formula  symmetry  system  observed  functional  result
Na2HgPb  F-43m  -  -  linear response in PBEsol  electron-phonon coupling λ 0.36
LiCuO  I4/mmm  temperature: 300  -  Boltzmann equation in PET-MAD, on a structure that the potential relaxed and DFT didn't  share of the lattice thermal conductivity that is tunnelling between modes at 300 K by the Boltzmann equation in a learned potential 3 %; share of the heat-carrying phonons' scattering that is by four-phonon collisions at 300 K by the Boltzmann equation in a learned potential 14 %; free path beyond which half of the heat is carried at 300 K by the Boltzmann equation in a learned potential 44.8 nm
CaPdIn2  Cmcm  -  -  r2SCAN  share of sunlight that a flat surface absorbs 39 %; plasmonic quality −ε1/ε2 at 633 nm 0.23; reflectance at 633 nm 54 %; transmittance of daylight through a film 10 nm thick 28 %; contrast of the reflectance between polarisations at 633 nm 10 points; mean ε2 of the transitions between bands from 800 to 2500 nm 27.7
Cs2TiW3O12  R-3m  -  -  HSE06  volume 14.9 Å³/atom
TcAlSi  C2/m  -  -  r2SCAN+rVV10  formation energy -0.65 eV/atom
delafossite CuAlO2  R-3m  -  -  an optimally tuned hybrid with spin-orbit coupling  calculated band gap 4.00 eV
Ba3SrSn3Si  Amm2  -  -  r2SCAN  formation energy -0.73 eV/atom
HfSb  P63/mmc  -  -  phonons alone in r2SCAN, at 300 K  mean free path of electrons at 300 K in r2SCAN 6.1 nm
La2O2Se  P-3m1  -  -  HSE06  calculated least direct gap 3.62 eV
Ga4GeSiS4  R3m  -  -  r2SCAN+D4  energy above competing phases 30 meV/atom
Na2MgSiS4  Pc  -  -  G0W0 with the Bethe-Salpeter equation (from r2SCAN)  energy of the lowest direct exciton by G0W0 and the Bethe-Salpeter equation 4.94 eV; calculated binding energy of the exciton that the optical gap counts 0.81 eV
Ba2CaMoO6  Fm-3m  -  -  r2SCAN  formation energy -2.95 eV/atom
Ag2BeGeTe4  I-4  -  -  r2SCAN+rVV10, averaged at 300 K  mean hole mass 0.42 mₑ
Li13Cu4Cl9  Cmmm  wavelength: 729, thickness: 10  -  r2SCAN  contrast of the reflectance between polarisations at 729 nm 53 points
KAsP2O8  P-3  -  -  r2SCAN  calculated band gap 4.12 eV
Li2CeN2  P-3m1  -  -  HSE06  calculated band gap 2.71 eV
MoO3  R3c  -  -  G₀W₀@r2SCAN  calculated excess of the least direct gap over the band gap by G0W0, before the exciton 0.09 eV
ilmenite-type MgGeO3  R-3  -  MgGeO3 (Pbca): optical gap 5.68 eV (polycrystal, 295 K, diffuse reflectance)  DD-r2SCANH with spin-orbit coupling  calculated band gap 7.60 eV
Cs2ZrSnTe4  C2/c  -  -  r2SCAN  electronic permittivity 6.76
LiCa4B3N6  Im-3m  -  -  r2SCAN, of the electrons alone, at long wavelengths  refractive index 2.024; birefringence 0.000
CsBiF6  Cmmm  -  -  a learned potential, harmonic, on a structure that the potential relaxed and DFT didn't  lowest optical phonon at Γ (negative if imaginary) by a learned potential -43 cm⁻¹; highest phonon at Γ without the LO shift by a learned potential 604 cm⁻¹; lowest phonon among the waves that double the cell (negative if imaginary) by a learned potential -51 cm⁻¹; most imaginary phonon (negative, or 0 if there is none) by a learned potential -51 cm⁻¹; top of the phonon spectrum by a learned potential 625 cm⁻¹
CdSiN2  Pmc21  -  -  HSE06  volume 11.8 Å³/atom
RbCl3  Pnnm  -  -  r2SCAN+rVV10  change of the mean refractive index with pressure 66.72 10⁻³ per GPa; largest stress-optic coefficient 143.5 per TPa; largest acousto-optic figure of merit for longitudinal sound 178.44 10⁻¹⁵ s³/kg; largest Brillouin figure n⁷p²/ρv 1481.5 10⁻⁹ m² s/kg
SbI3  R-3  -  band gap 2.2 eV, density 4.92 g/cm³ (290 K)  HSE06+D3  calculated least direct gap 2.57 eV; density 5.39 g/cm³
ThW2SiC  Cmcm  -  -  r2SCAN  width of the hyperbolic range of photon energy 0.00 eV; chroma C* 7; lightness L* 77; redness a* 2; yellowness b* 6; least plasma energy over polarisations 2.60 eV
Li3Sc(BO3)2  P1  -  -  HSE06  calculated least direct gap 6.75 eV
NiCoF4  Cmmm  -  -  r2SCAN+U  density 4.69 g/cm³; energy above competing phases 1 meV/atom
LiMgCd  Cmcm  -  -  r2SCAN  calculated band gap 0.00 eV
YbCl2  Fm-3m  -  YbCl2 (Pbca): density 5.27 g/cm³  r2SCAN+rVV10  density 5.52 g/cm³; energy above competing phases 46 meV/atom; cohesive energy 4.27 eV/atom
NbTe4  P4/mcc  -  -  r2SCAN+rVV10, for the best-conducting or the mean polarisation  energy of the lowest plasmon for the best-conducting or the mean polarisation 0.84 eV
LiBeB  P21/m  -  -  anisotropic Eliashberg theory in PBEsol  superconducting temperature by anisotropic Eliashberg theory 0.0 K
orthorhombic GeS  Pnma  -  -  HSE06  magnetic moment 0.00 μB/atom